DFT results

HSE06@PBE predicts that ordered AlP0.75As0.25 [P-4m2, tetragonal] (+2.25% biaxial strain in the (001) plane) has a calculated VBM–CBM gap of 2.03 eV.
AM05 gives TiO2(B) [C2/m, monoclinic] a hole eff. mass (directional harmonic avg.) of 3.735 mₑ. When TiO2 (anatase, I41/amd) is measured, the hole mass is 0.8 m_e.
GGA-PBEsol gives Ni2ZnGe [Fm-3m, cubic] a volume of 11.7 Å^3/atom.
HSE03 gives ordered Sn0.125Si0.875 [Pm, monoclinic] (-0.75% biaxial strain in the (100) plane) a calculated smallest valence-to-conduction band gap at the same k-point of 0.478 eV.
MACE-MPA-0 (machine-learned potential) gives CeYIr6B4 [P6/mmm, hexagonal] a B_0 of 247 GPa.
rVV10 gives Ga4TeSe3 [P3m1] (+1.5% uniaxial strain along [11-20]) an average lateral strain of -0.375 %.
GGA-PBEsol predicts that Pd3Al [Pm-3m] (on the lattice of Ni3Al) has a lowest zone-center optical phonon frequency (negative if imaginary) of 223.8 cm⁻¹.
GGA-PBEsol gives MgCd4Se2Te3 [I-4m2, tetragonal] (+1.5% uniaxial strain along [110], other dimensions held) a CBM effective mass of 0.07 mₑ.
GGA-PBEsol gives an isolated sheet of Ge (remark: doubtful) a work function Φ of 4.57 eV.
revPBE+D3(BJ) gives monoclinic CsH2PO4 [P21/m, monoclinic] (+1.5% biaxial strain in the (001) plane, other dimensions held) a CBM effective mass of 0.48 mₑ.
GGA-PBEsol predicts that sarcopside-type Ni3P2O8 (at 6 GPa) has a longest P bond length in the first coordination shell of 1.603 Å and a relative volume change of -4.774 %.
PW91 gives Hf2WTiO8 [Pm] (-1.6% biaxial strain in the (001) plane) a DOS within ~0.4 eV of E_F of 0.342 states/eV per atom, an electron spin polarization in an energy window around E_F of 19.95 % and a maximum atom-resolved spin moment of 0.238 μ_B.
r²SCAN gives In3Al3PAs5 [P3m1, trigonal] (+3% biaxial strain in the (0001) plane) a CBM effective mass of 0.09 mₑ.
PBE+D3(BJ) predicts that FeS [P4/nmm, tetragonal] has a calculated VBM–CBM gap of 0.00 eV. Measurements on FeS (P-62c) find a band gap of 0.1 eV (p-type).
LDA gives W2ReO9 [Cmmm, orthorhombic] (-0.75% uniaxial strain along [100]) a volume of 13.2 Å^3/atom.
PET-OMAD-S (machine-learned potential) gives SnGe [Pmna] (-0.5% biaxial strain in the (001) plane) a volume of 28.2 Å^3/atom.
GGA-PBEsol predicts that Hg2SSe [Cm] (+1.2% biaxial strain in the (001) plane) has a length of lattice vector a of 15.91 Å, a lattice parameter b of 4.307 Å, a c-axis lattice parameter of 7.317 Å, a D_calc of 7.734 g/cm3, an average nearest-neighbor distance of 2.589 Å and a d_min(Se–first shell) of 2.648 Å.
GGA-PBEsol gives L10 NiFe a length of lattice vector a of 2.467 Å, a c-axis lattice parameter of 3.533 Å, a D_calc of 8.847 g/cm3, an average nearest-neighbor distance of 2.467 Å, a d_min(Ni–first shell) of 2.467 Å and a longest Ni bond length in the first coordination shell of 2.483 Å. In the lab, NiFe (P4/mmm) shows a = 2.533, c = 3.582 Å (diffraction). In the lab, NiFe (tetrataenite, P4/mmm) shows a density of 8.28 g/cm³.
MACE-MPA-0 (machine-learned potential) predicts that Sr2HfPbO6 [Fm-3m, cubic] has a lowest zone-center optical phonon frequency (negative if imaginary) of -185.6 cm⁻¹.
MACE-MPA-0 (machine-learned potential) predicts that YNi2B2C [I4/mmm, tetragonal] (+1.5% biaxial strain in the (110) plane) has a strain energy of 5.416 meV/atom and a mean biaxial stress (tension positive) of 5.176 GPa.
GGA-PBEsol predicts that AsCu3 [Pm-3m] (remark: doubtful) has a DOS at the Fermi level of 0.273 states/eV per atom and a mean magnitude of the group velocity on the Fermi surface of 9.465 10⁵ m/s.
GW (G0W0 from PBEsol) gives tetragonal GeO2 (+2.25% biaxial strain in the (001) plane, other dimensions held) a calculated smallest valence-to-conduction band gap at the same k-point of 2.559 eV. Measurements on unstrained GeO2 (rutile, P42/mnm) find a band gap of 4.68 eV (10 K, optical absorption).
GGA-PBE gives HfNbO4 [Pc] a ΔH_f of -3.01 eV/atom.
GGA-PBEsol predicts that B3 TiC has a volume of 12.9 Å^3/atom. When TiC (Fm-3m) is measured, the volume is 10.13 Å³/atom (diffraction).
GGA-PBE gives In3Cu5O4 [Pm, monoclinic] (at 3 GPa) a volume of 15.5 Å^3/atom.
GGA-PBEsol gives marcasite-type RuAs2 [Pnnm] (+0.5% uniaxial strain along [010]) a longest Ru bond length in the first coordination shell of 2.470 Å.
GGA-PBE predicts that FeSi-type CoSi (+0.5% biaxial strain in the (001) plane) (remark: without LO-TO splitting) has a maximum zone-center phonon frequency (no LO-TO splitting) of 421 cm⁻¹. In the lab, unstrained CoSi (B20 cubic, P213) shows a highest zone-centre phonon of 423.4 cm⁻¹ (single crystal, 40 K, inelastic neutron scattering).
GGA-PBEsol gives Ti4TaW3C4 [Cm, monoclinic] (+2% biaxial strain in the (001) plane) a DOS within ~0.4 eV of E_F of 0.662 states/eV per atom, a strain energy of 9.671 meV/atom and a mean biaxial stress (tension positive) of 6.203 GPa.
r²SCAN gives KZn4As3 [P4/mmm, tetragonal] a hole eff. mass (directional harmonic avg.) of 0.541 mₑ.
GGA-PBE predicts that WTi3O8 [C2/m, monoclinic] has a d_min(Ti–first shell) of 1.966 Å and a longest Ti bond length in the first coordination shell of 2.028 Å.
GGA-PBE predicts that Cd4Zn2S5Te [P3m1, trigonal] (at 2 GPa) has a volume of 24.7 Å^3/atom.
r²SCAN predicts that Sr2N [R-3m, rhombohedral] has a volume of 29.9 Å^3/atom.